Computed values

[GGA-PBEsol] gadolinium pyrosilicate (Gd₂Si₂O₇) (space group C2/m), at a pressure of 5 GPa: magnetic moment per atom = 1.27 Bohr magnetons per atom
[PET-OMat-S (machine-learned potential)] AgSn₃ (space group R3̄m): lowest Γ-point phonon frequency excluding acoustic modes (imaginary reported as negative) = 70.44 cm^-1
[r²SCAN+SOC] Zr₂ZnGa₃ (space group R3̄m): formation enthalpy = -0.56 eV atom⁻¹
[PBE0] BiScS3 (space group P21/m): calculated electronic band gap = 2.87 eV
[LDA] Mg3ZnAl3Ge2 (space group P-62m): electronic DOS in a window of about ±0.2 eV centered on the Fermi energy = 0.269 states/eV per atom
[PET-OMat-S (machine-learned potential)] ScHfZr₃ (space group Cm), +0.8% (001) biaxial strain: cell volume per atom = 23.3 Å³ per atom
[GGA-PBEsol] HfTi2 (space group P6/mmm): electronic DOS in a window of about ±0.2 eV centered on the Fermi energy = 0.893 states/eV per atom, Fermi-surface average of v_F = 2.690 10⁵ m/s, Drude plasma energy ħω_p averaged over directions = 3.309 eV, in-plane Drude plasma frequency = 3.444 eV, ω_p ∥ c = 3.021 eV, orientation-averaged ρλ product = 14.08 10⁻¹⁶ Ω m²
[HSE] Cs2KRbAu2P2 (space group Pm), at 8 GPa: calculated lowest direct band-gap energy E_dir = 1.217 eV
[EV93] RbKSe5 (space group Cm): harmonic mean of the directional hole effective masses = 0.522 m₀
[MACE-MPA-0 (machine-learned potential)] WCuNi₂ (space group I4̄m2), fixed WPtNi₂ cell (remark: without LO-TO splitting): highest-frequency Γ mode without LO–TO splitting = 199 cm^-1
[r²SCAN+SOC] In₂LuAlSe₄S₂ (space group P1): cell volume per atom = 23.5 Å³ per atom
[HSE] Ba₂Lu₂O₅ (space group Ima2): a-axis length = 16.54 Å, length of lattice vector b = 6.326 Å, lattice parameter c = 6.144 Å, density = 7.280 g/cm^3, avg. NN distance r_NN = 2.251 Å, average bond length from Lu to its 4 closest atoms = 2.153 Å
[LDA] cesium dichlorobromide (CsBrCl₂) (space group P6₃/mmc) (remark: without LO-TO splitting): highest-frequency Γ mode without LO–TO splitting = 311 cm^-1
[GGA-PBEsol] LuCuIn3 (space group I4mm): elastic modulus C33 = 126.3 GPa, elastic modulus C44 = 28.96 GPa, Drude plasma energy ħω_p averaged over directions = 4.287 eV, in-plane Drude plasma frequency = 4.817 eV, ω_p ∥ c = 2.955 eV, orientation-averaged ρλ product = 23.37 10⁻¹⁶ Ω m²
[GGA-PBEsol] TiPtAuZn (space group I4̄m2): lowest Γ-point phonon frequency excluding acoustic modes (imaginary reported as negative) = 68.27 cm^-1
[r²SCAN+D3(BJ)-ATM] HfRhPdCu (space group Pmmm): cell volume per atom = 14.7 Å³ per atom
[r²SCAN] TiVCo2Sb2 (space group P-4m2): cell volume per atom = 16.5 Å³ per atom
[r²SCAN] Ac₂Lu₂Te₅S (space group Cm): effective mass of electrons = 0.45 m₀
[DD-PBE0] RbMgSb (space group P4/nmm), at a pressure of 1.5 GPa: calculated electronic band gap = 1.86 eV
[r²SCAN+D3(BJ)] AlGaTeSe₂ (space group Cm): maximum zone-centre phonon frequency ω_max of the modelled cell = 345.9 cm^-1
[GGA-PBEsol] SrPbHf₂O₆ (space group Imm2), +2% strain applied along the [001] axis: cell volume per atom = 13.7 Å³ per atom
[GGA-PBEsol] Ba₂Zn₂SiPb (space group P6̄m2), shear strain of +1.5% between the [11̄00] and [112̄0] directions: lowest Γ-point phonon frequency excluding acoustic modes (imaginary reported as negative) = 28.26 cm^-1
[GGA-PBEsol] YZnCuSi₂ (space group I4̄m2): elastic modulus C33 = 186.4 GPa, elastic modulus C44 = 50.37 GPa, Drude plasma energy ħω_p averaged over directions = 3.926 eV, in-plane Drude plasma frequency = 3.831 eV, ω_p ∥ c = 4.109 eV, orientation-averaged ρλ product = 18.56 10⁻¹⁶ Ω m²
[PET-OMat-S (machine-learned potential)] SnSi13 (space group R3m) (remark: without LO-TO splitting): highest-frequency Γ mode without LO–TO splitting = 500 cm^-1
[GW (G₀W₀@r²SCAN)] Y2B2O4SeS (space group Cm): calculated electronic band gap = 4.51 eV
[MACE-MPA-0 (machine-learned potential)] Cd4S3Se (space group I4/mmm), -1% uniaxial strain along [100]: lowest Γ-point phonon frequency excluding acoustic modes (imaginary reported as negative) = 43.03 cm^-1
[vdW-DF2] Rb₃AuBr₂ (space group Immm): formation enthalpy = -1.68 eV atom⁻¹
[PET-MAD-S 1.6+D3(BJ) (machine-learned potential)] KAgPtF6 (space group P312): formation enthalpy = -1.89 eV atom⁻¹
[HSE] Sc₃Pd₂Zn₃Si (space group P6̄2m): formation enthalpy = -0.72 eV atom⁻¹
[HSE06+BSE] AgMgBO3 (space group P-1): real part of the complex refractive index at 589 nm with excitonic effects = 2.011
[LDA] TaPt (space group Pmma): cell volume per atom = 15.6 Å³ per atom
[HSE] chalcostibite copper antimony disulfide (space group Pnma), -0.8% (001) biaxial strain: a-axis length = 6.019 Å, length of lattice vector b = 3.776 Å, lattice parameter c = 14.67 Å, density = 4.967 g/cm^3, avg. NN distance r_NN = 2.344 Å, smallest first-neighbour distance of copper = 2.311 Å [experiment: CuSbS2 (Pnma): a = 6.016, b = 3.797, c = 14.499 Å (powder XRD, on the paper's own axes); unstrained CuSbS2 (chalcostibite, Pnma): density 4.959 g/cm³ (natural mineral, specific gravity)]